Task: estimate the DFT (PBEsol) result for Al4CuNi3 (space group P4/mmm).
Answer: volume 12.0 Å³ per atom

Task: estimate the PET-OMAD-S (machine-learned potential) result for NbWCN (space group Pmn21).
Answer: volume 10.5 Å³ per atom

Task: estimate the optB88-vdW result for vulcanite CuTe (space group Pmmn).
Answer: volume 24.5 Å³ per atom
When CuTe (Pmmn) is measured, the volume is 22.45 Å³/atom (diffraction).

Q: What does DFT (r2SCAN) give for CuPd2V (space group I4/mmm)?
A: The volume is 13.8 Å³ per atom.

Q: What does DFT (r2SCAN) give for Pb4SSe2Te (space group P4/mmm) (-0.5% biaxial strain in the (001) plane)?
A: The volume is 30.0 Å³ per atom.

Task: estimate the hybrid DFT (HSE06) result for Ba4OP2 (space group Cmce).
Answer: volume 31.7 Å³ per atom

Task: estimate the DFT (r2SCAN) result for Ag4TiS4 (space group I-42m).
Answer: volume 21.7 Å³ per atom

Task: estimate the MS2 result for Ba3Y (space group Fm-3m).
Answer: volume 51.6 Å³ per atom

Q: What does HSEsol give for Au2O4SiZn (space group I-4)?
A: The volume is 12.8 Å³ per atom.

Q: What does hybrid DFT (HSE06) give for half-Heusler sodium zinc antimonide?
A: The volume is 23.4 Å³ per atom.
Experiment gives NaZnSb (P4/nmm) a volume of 24.61 Å³/atom (diffraction).

Task: estimate the SevenNet-l3i5 (machine-learned potential) result for Al2In2N3P (space group P3m1).
Answer: volume 14.7 Å³ per atom

Q: What does GFN1-xTB (tight binding) give for Al2AsP (space group Pmc2_1) (+1.5% uniaxial strain along [100])?
A: The volume is 21.6 Å³ per atom.

Q: What does hybrid DFT (HSE06) give for MgCd2ZnSO3 (space group Pm)?
A: The volume is 15.8 Å³ per atom.

Task: estimate the AM05 result for LaLuZrGa2 (space group I-4m2) (at 8 GPa).
Answer: volume 21.9 Å³ per atom

Q: What does DFT (PBEsol) give for Ba2BiBr (space group C2/m)?
A: The volume is 41.3 Å³ per atom.

Q: What does DFT (PBEsol) give for ceria (cerium dioxide)?
A: The volume is 13.2 Å³ per atom.
Experimentally, it has a volume of 13.18 Å³/atom (298 K, diffraction).

Task: estimate the DFT (r2SCAN) result for Mg2O8Zr3 (space group C2/m).
Answer: volume 12.9 Å³ per atom

Task: estimate the hybrid DFT (HSE06) result for Nb2Sb3Ta (space group Imm2).
Answer: volume 20.8 Å³ per atom

Task: estimate the DFT (PBEsol) result for CdHgSe2TeZn (space group Cm).
Answer: volume 28.1 Å³ per atom

Q: What does hybrid DFT (HSE06) give for Hf2CrN (space group P-3m1)?
A: The volume is 16.4 Å³ per atom.

Q: What does DFT (r2SCAN) give for AlInLi2S3Se (space group Cm)?
A: The volume is 21.8 Å³ per atom.

Task: estimate the r2SCAN+D3(BJ) result for Pt2SSe5Zr (space group P3m1) (+2.25% uniaxial strain along [0001]).
Answer: volume 22.3 Å³ per atom

Task: estimate the DFT (PBEsol) result for Au2Br3IK6 (space group C2).
Answer: volume 36.9 Å³ per atom

Q: What does HSEsol give for Cs2RbTlPd2S4 (space group Cm)?
A: The volume is 27.0 Å³ per atom.

Task: estimate the hybrid DFT (HSE06) result for CsZnCuSe2 (space group Cmme).
Answer: volume 28.5 Å³ per atom

Q: What does MACE-MPA-0 (machine-learned potential) give for Cu3O4Sr (space group Cmmm)?
A: The volume is 13.8 Å³ per atom.

Q: What does hybrid DFT (HSE06) give for Al3CoPt2Ti3 (space group P-62m)?
A: The volume is 14.9 Å³ per atom.

Task: estimate the rev-vdW-DF2 result for Al4Cu (space group R-3m).
Answer: volume 15.3 Å³ per atom

Q: What does BEEF-vdW give for NbSSb (space group Immm)?
A: The volume is 20.8 Å³ per atom.

Task: estimate the DFT (PBEsol) result for CGaW2 (space group P6_3/mmc).
Answer: volume 13.1 Å³ per atom

Task: estimate the hybrid DFT (HSE06) result for CsIrTe2 (space group P-3m1).
Answer: volume 30.9 Å³ per atom

Q: What does hybrid DFT (HSE06) give for AlB2-type HfB2 (space group P6/mmm) (-1% uniaxial strain along [1-100])?
A: The volume is 9.8 Å³ per atom.
Experimentally, unstrained HfB2 (P6/mmm) has a volume of 9.90 Å³/atom (diffraction).